C22H18N4O6S2 (P21/c): calculated and measured properties

Volume
- calculated, r2SCAN+D3(BJ)-ATM: 9.841 Å³/atom
- calculated, rVV10: 9.733 Å³/atom
- calculated, HSE06+D3: 9.893 Å³/atom
- calculated, r2SCAN+D3(BJ): 9.695 Å³/atom
- calculated, MACE-MPA-0+D3(BJ) (machine-learned potential): 10.52 Å³/atom
- measured: 9.99 Å³/atom (123 K, diffraction)